* ordered PtS0.2Se0.8Te (space group P3m1), +1% biaxial strain in the (0001) plane, other dimensions held: r2SCAN+D3(BJ) density of states within about 0.4 eV of the Fermi energy 0.343 states/eV per atom, strain energy per atom 3.115 meV per atom, average of the two in-plane principal stresses (tension taken as positive) 2.250 GPa
* Co1 Pd1 Si4 (space group P4/mmm): GGA-PBEsol (remark: without LO-TO splitting) highest optical phonon frequency at Γ 396 1/cm
* Ge2 Hf2 Ti1 (space group P4/mbm): r²SCAN ρ_calc 10.21 g cm⁻³, mean nearest-neighbour (NN) spacing 2.648 angstrom, unit-cell parameter a 6.911 angstrom, length of lattice vector c 3.748 angstrom, mean distance between the titanium site and the 4 closest atoms 2.700 angstrom
* FeCo5Pd (space group R3m), -1.6% uniaxial strain along [11-20]: GGA-PBEsol average Poisson strain 0.490 %
* Ge2 Ni1 Y1 (space group Cmcm): r²SCAN V/N 17.6 Å3/atom
* Ge3 Rh1 Ru2 Sc3 (space group Amm2): SevenNet-l3i5 (machine-learned potential) B0 139 GPa
* B1 C4 Cu1 N4 (space group P-43m): HSE unit-cell parameter a 5.442 angstrom, ρ_calc 1.839 g cm⁻³, mean nearest-neighbour (NN) spacing 1.277 angstrom [lab value: a = 5.431 Å (X-ray diffraction), density 1.849 g/cm³ (from X-ray cell)]
* MnP-type PdGe (space group Pnma), -2.4% biaxial strain in the (001) plane: BEEF-vdW density of states within about 0.2 eV of the Fermi energy 0.318 states/eV per atom, strain energy per atom 8.846 meV per atom, average of the two in-plane principal stresses (tension taken as positive) -3.371 GPa
* Cu4 In3 Mn1 (space group P3m1): r²SCAN magnetization M 0.52 Bohr magnetons per atom
* In1 N4 Sr8 (space group R-3m): GGA-PBEsol V/N 30.3 Å3/atom
* Ag1 Al1 Se2 (space group P-4m2), +3% biaxial strain in the (001) plane: r2SCAN+D3(BJ) strain energy per atom 8.291 meV per atom, average of the two in-plane principal stresses (tension taken as positive) 1.807 GPa
* Cu1 N3 Pr2 (space group Immm): GGA-PBEsol calculated VBM–CBM gap 0.00 eV
* Al3 Ga1 Mn3 O12 Y1 (space group R-3), spins up-up-down: AM05 maximum local spin moment 3.142 μB, relative total energy (ferromagnetic start = 0) -25.52 meV per Mn atom
* Bi1 La4 S7 (space group P-4m2): HISS V/N 24.0 Å3/atom
* AgHF2 (space group P63/mmc), +2.4% biaxial strain in the (0001) plane: HISS V/N 14.7 Å3/atom
* wolframite-type MgWO4 (space group P2/c): mBJ electron band mass 3.14 m_0
* C9 Fe3 O9 Te2 (space group P-1), at 1.5 GPa: rVV10 (remark: doubtful) directionally averaged hole effective mass (harmonic mean) 5.203 m_0
* Al3 Cu3 Nb1 Ni3 Ti2 (space group Imm2), at 10 GPa: GGA-PBEsol density of states within about 0.4 eV of the Fermi energy 0.362 states/eV per atom
* C2H5N3O3 (space group Cc), at 2 GPa: r2SCAN+rVV10 V/N 7.4 Å3/atom [lab value: C2H5N3O3 (Cc) at ambient pressure: volume 8.42 Å³/atom (77 K, diffraction)]
* Ge3 Mo5 (space group I4/mcm), -0.75% uniaxial strain along [110]: r²SCAN V/N 15.0 Å3/atom
* At3 P1 (space group R-3), -0.75% biaxial strain in the (0001) plane: r2SCAN+D3(BJ) (remark: doubtful) electron band mass 0.47 m_0
* Hg3 Se4 Te2 Zn3 (space group Cm), +1.6% biaxial strain in the (100) plane, other dimensions held: HSE mean nearest-neighbour (NN) spacing 2.587 angstrom, shortest bond length from Te to its first coordination sphere 2.657 angstrom, distance from Te to its farthest first-shell neighbor 2.817 angstrom
* S2 Se2 Sn1 V1 (space group Pm): LDA magnetization M 0.09 Bohr magnetons per atom
* Ag3 Pt1 (space group P63/mmc), started as P63/mmc: RPA@r2SCAN formation energy 0.18 eV per atom
* CmO2 (space group Fm-3m), -1.5% biaxial strain in the (111) plane, other dimensions held: EV93 magnetization M 2.00 Bohr magnetons per atom
* cubic CsPbBr3 (space group Pm-3m): GGA-PBEsol electron band mass 0.19 m_0
* C12H18Cd2Cl4N6Te2 (space group P-1): PET-OMAD-S+D3(BJ) (machine-learned potential) lowest q = 0 optical phonon frequency ν_opt (minus sign if imaginary) -121.7 1/cm
* Co5 Ni3 (space group I-4m2): EAM (force field) isotropic shear modulus μ (Hill approximation) 70.24 GPa, Hill Young's modulus EH 186.3 GPa, stiffness matrix element C11 226.7 GPa, stiffness matrix element C12 154.6 GPa, stiffness matrix element C13 154.7 GPa, stiffness matrix element C33 227.0 GPa
* Nb2CoCu (space group I4/mmm): r2SCAN+rVV10 V/N 14.3 Å3/atom
* Al2 C5 Mo2 V1 (space group R3m): SevenNet-0 (machine-learned potential) V/N 10.1 Å3/atom
* Be1 Mg1 Se4 Zn2 (space group Ama2): MACE-MPA-0 (machine-learned potential) polycrystalline shear wave velocity 2.485 km s⁻¹, ΘD (elastic) 291.3 K
* Ni3Li3Ga2 (space group Pmmm): PBEsol+DMFT maximum dynamically screened moment of a d shell in the paramagnetic state 0.066 μB, highest instantaneous on-site magnetic moment of the d electrons 0.958 μB, quasiparticle mass renormalization 1.214